Simulation summary

Task: estimate the PBE+D3(BJ) result for gallium aluminum oxide (GaAl3O6) (#8).
Answer: theoretical bandgap 3.55 eV
In experiments on GaAl3O6 (alloy, R-3c), the band gap is 7.88 eV (film, XPS energy-loss onset).